Calculated properties

With DFT-r2SCAN, we obtain for the (010) surface of Pb5S2SeTe2 (space group Imm2) (9.3 Å film) an E_vac − E_CBM of 3.55 eV.

With DFT-r2SCAN, we obtain for PtRhRu₂ (space group P4mm) a near-Fermi-level density of states (DOS, window half-width ≈ 0.4 eV) of 1.043 states/eV per atom.

Calculations on neutral Mo on the Te site (site 1 of 3) in ordered MoS₁.₂₅Te₀.₇₅ (space group Pm) (24-atom cell, from the pure elements) with DFT (LDA) (remark: doubtful: it includes the strain energy of another functional's geometry) yield a defect formation energy of 4.86 eV.

Calculations on the (110) face of GaCoIrSc (space group F4̄3m) (8.6 Å film) with BEEF-vdW (remark: doubtful: it includes the strain energy of another functional's geometry) yield a surface formation energy of 1.69 J m-2.

Calculations on a 2D form of ordered In₀.₆₂₅Ga₀.₃₇₅Te₀.₂₅Se₀.₇₅ (space group Cm) (1 layer) with HSE06+D3 yield an E_vac − E_CBM of 3.86 eV.

With DFT-PBEsol, we obtain for the (001) face of LiO (space group Pnma) (6.2 Å film) a calculated E_gap of 1.61 eV. Experimentally, bulk LiO (P63/mmc) has an optical gap of 3.0 eV (powder, 295 K, UV/Vis diffuse reflectance).

Calculations on a Se substitutional on Cl in PuCs₂Cl₆ (space group P3̄m1) (1 in 18) with DFT-r2SCAN (remark: doubtful: the cell isn't fully relaxed) yield a net μ_spin per cell of 11 Bohr magnetons and a maximum local spin moment of 4.171 Bohr magnetons.

With SevenNet-l3i5+D3(BJ) (machine-learned potential), we obtain for a sheet of SnHgSe2 (space group R3m) (2 layers) a cleaving energy of 0.38 J m-2.

With DFT-r2SCAN, we obtain for a neutral Ni-on-Cu antisite (site 1 of 2) in Ni3Cu4 (space group I4/mmm) (35-atom cell) an average outward relaxation of the first-neighbor shell around the defect of -0.012 Å and a maximum atomic displacement in the host lattice of 0.016 Å.

With DFT-r2SCAN, we obtain for a Pt substitutional on Co (site 1 of 3) in Co₅La₂B₄ (space group Fmmm) (1 in 15) a unit-cell parameter a of 5.182 Å, a b-axis lattice constant of 9.749 Å, a lattice constant c of 10.62 Å, an avg. dopant–NN distance (4 neighbors) of 2.198 Å and a relative variation of the volume per atom of 1.928 %.

With DFT-PBEsol, we obtain for the (101) face of AlW (space group P4/nmm) (11.3 Å film) a surface formation energy of 3.00 J m-2.

With DFT-r2SCAN, we obtain for a Mn substitutional on Cr (site 3 of 4) in Cr₃TlSe₅ (space group P1̄) (1 in 12) (remark: doubtful: it includes the strain energy of another functional's geometry) a substitutional energy of 0.28 eV.

Calculations on a neutral N vacancy in Zr2GaN (space group R3m) (28-atom cell) with DFT-PBEsol yield a near-Fermi-level density of states (DOS, window half-width ≈ 0.4 eV) of 0.545 states/eV per atom.

Calculations on a neutral H interstitial defect in IrNiKCl₆ (space group P312) (27-atom cell, from the pure elements) with DFT-HSE06 (remark: doubtful: it includes the strain energy of another functional's geometry) yield a defect formation energy of 1.39 eV.

Calculations on a neutral Pt-site vacancy (site 3 of 4) in InCu₂Pt₉ (space group P4/mmm) (24-atom cell, from the pure elements) with vdW-DF3-opt1 (remark: doubtful: it includes the strain energy of another functional's geometry) yield a defect formation energy of 1.70 eV.

Calculations on Ni6SiS2 (space group I4mm) with DFT-HSE06 (remark: doubtful: it includes the strain energy of another functional's geometry) yield a formation energy of -0.37 eV atom⁻¹.

Calculations on PtCo₂Ir (space group R3̄m) with DFT-PBEsol yield a K_0 of 254 GPa.

With r2SCAN+rVV10, we obtain for a neutral N-site vacancy (site 1 of 5) in ordered Sc₀.₃₇₅In₀.₃₇₅Ga₀.₂₅N (space group C2/m) (48-atom cell, from the pure elements) (remark: doubtful: it includes the strain energy of another functional's geometry) a defect formation energy of 2.93 eV.

With BEEF-vdW, we obtain for a neutral Sn-site vacancy in SnCu₂AgSe₄ (space group I4̄2m) (32-atom cell) a near-Fermi-level density of states (DOS, window half-width ≈ 0.4 eV) of 0.640 states/eV per atom.

Calculations on Ga₇AsSb₆ (space group Imm2) with DFT-r2SCAN yield a unit-cell parameter a of 4.296 Å, a b-axis lattice constant of 30.02 Å and a lattice constant c of 6.057 Å.

With r2SCAN+D3(BJ)-ATM, we obtain for ScLuY₂O₆ (space group P2₁/c) (remark: doubtful) a hole effective mass (harmonic mean over directions) of 1.376 m_e.

Calculations on Sn₃V₂S₁₀ (space group C2/m) with PET-OMat-S (machine-learned potential) (remark: doubtful: it includes the strain energy of another functional's geometry) yield a formation energy of -0.51 eV atom⁻¹.

With PET-OMat-S (machine-learned potential), we obtain for a Li substitutional on Ge (6-fold site) in ordered Sn₀.₄Ge₀.₆S₀.₂Te₀.₈ (space group Cm) (1 in 9) a substitutional energy of -1.65 eV.

Calculations on a C substitutional on N (site 2 of 2) in Ti₂HfMg₃N₆ (space group C2/m) (1 in 18) with DFT-HSE06 (remark: doubtful: it includes the strain energy of another functional's geometry) yield a substitutional energy of 4.42 eV.